At the r2SCAN level, Hf$_2$AlC in R$\bar{3}$m, #166 shows a volume of 16.5 Å³ per atom. At the PBEsol level, NiAlGa in Amm2, #38 shows a volume of 14.8 Å³ per atom. At the HSE12s level, ZrAgGa in Amm2, #38 shows a volume of 18.4 Å³ per atom. At the r2SCAN-L level, ZnPdPtSi$_2$ in C2, #5 shows a volume of 16.3 Å³ per atom. At the PET-OMat-S (machine-learned potential) level, Fe$_3$PtNi$_2$ in P3m1, #156 shows a volume of 12.4 Å³ per atom. According to LDA, GeSi3 in P2/m has a volume of 20.3 Å³ per atom. At the MACE-MPA-0 (machine-learned potential) level, CsRb$_5$Cl$_2$Br$_4$ in C2/m, #12 shows a volume of 42.0 Å³ per atom. In experiments on unstrained RuB2 (Pmmn), the volume is 8.97 Å³/atom (diffraction). According to LDA, ReB2-type RuB$_2$ (uniaxial [0001] strain of +2%) has a volume of 8.7 Å³ per atom.